First-principles data

PbGe2Se2S in Cc was studied in r2SCAN+rVV10, where its formation energy from the elements equals -0.36 eV/atom. Within rev-vdW-DF2, KMgRhF6 in Pnma is found to have a formation energy from the elements of -2.62 eV/atom. In experiments on Sb2S3 (phase not stated), the formation enthalpy is -0.294 eV/atom (lilac form; from rhombic S). Within r2SCAN+D4, Sb$_{2}$S$_{3}$ in R$\bar{3}$m is found to have a formation energy from the elements of -0.24 eV/atom. In2GaS3 in Cm was studied in HSE06, where its formation energy from the elements equals -0.67 eV/atom. Within r2SCAN, Li$_{2}$MnSn in F$\bar{4}$3m is found to have a formation energy from the elements of -0.32 eV/atom. Within r2SCAN+rVV10, SiTe2 in I-42d is found to have a formation energy from the elements of -0.08 eV/atom. Within r2SCAN, AgGa in R-3m is found to have a formation energy from the elements of 0.05 eV/atom. NbBeB in I4$_{1}$md was studied in r2SCAN, where its formation energy from the elements equals -0.72 eV/atom. Within r2SCAN+rVV10, LuWN$_{3}$ in Pna2$_{1}$ is found to have a formation energy from the elements of -1.23 eV/atom. Within r2SCAN+rVV10, RbNa$_{2}$Bi in Pmmn is found to have a formation energy from the elements of -0.49 eV/atom. Within r2SCAN, CaScB$_{4}$C$_{2}$ in Immm is found to have a formation energy from the elements of -0.36 eV/atom. Ni3InPbS2 in R-3m was studied in r2SCAN, where its formation energy from the elements equals -0.42 eV/atom. OsB in P$\bar{6}$m2 was studied in PBEsol, where its formation energy from the elements equals -0.26 eV/atom. When K2CrO4 (Pnma) is measured, the formation enthalpy is -1404 kJ/mol (298 K). Within r2SCAN+rVV10, K$_{2}$CrO$_{4}$ in Pnma is found to have a formation energy from the elements of -2.18 eV/atom. Within HSE06, Ni$_{2}$MnO$_{4}$ in Cmmm is found to have a formation energy from the elements of -1.58 eV/atom. Within r2SCAN+rVV10, ZnIn$_{2}$Br$_{4}$ in P2$_{1}$ is found to have a formation energy from the elements of -0.85 eV/atom. ErCuP2 in Pnma was studied in r2SCAN, where its formation energy from the elements equals -1.00 eV/atom. Within PBE, Ti2RuSn in Fm-3m is found to have a formation energy from the elements of -0.23 eV/atom. Within r2SCAN, YbRu$_{2}$SiP in I4mm is found to have a formation energy from the elements of -1.03 eV/atom. Cs2KAlBr6 in Fm-3m was studied in r2SCAN+rVV10, where its formation energy from the elements equals -1.75 eV/atom. CsKMg2F6 in P63/mmc was studied in r2SCAN, where its formation energy from the elements equals -3.48 eV/atom. InHf$_{4}$N$_{3}$ in P6$_{3}$/mmc was studied in r2SCAN, where its formation energy from the elements equals -1.52 eV/atom. Within r2SCAN, NaTlS$_{2}$ in R$\bar{3}$m is found to have a formation energy from the elements of -0.69 eV/atom. NaBe$_{2}$P$_{2}$ in P$\bar{3}$m1 was studied in r2SCAN, where its formation energy from the elements equals -0.41 eV/atom. In the lab, Cu2Sb (P4/nmm) shows a formation enthalpy of -12 kJ/mol (thermochemical compilation). Within r2SCAN, Cu$_{2}$Sb in I4/mmm is found to have a formation energy from the elements of 0.03 eV/atom. Within r2SCAN, PaO$_{2}$(IO$_{3}$) in Pmn2$_{1}$ is found to have a formation energy from the elements of -2.02 eV/atom. Within r2SCAN, Ca2ScVO6 in R3 is found to have a formation energy from the elements of -3.22 eV/atom. Na$_{4}$P$_{2}$Se$_{6}$ in Cmce was studied in r2SCAN+rVV10, where its formation energy from the elements equals -0.84 eV/atom. Within r2SCAN, AgSbO$_{3}$ in Fd$\bar{3}$m is found to have a formation energy from the elements of -1.15 eV/atom. NaMnZnGe$_{2}$ in P4/nmm was studied in r2SCAN, where its formation energy from the elements equals -0.10 eV/atom. HgBeBr$_{4}$ in P$\bar{4}$2c was studied in HSE06+D3, where its formation energy from the elements equals -0.81 eV/atom. Within r2SCAN, AgGaGeS4 in I-4 is found to have a formation energy from the elements of -0.54 eV/atom.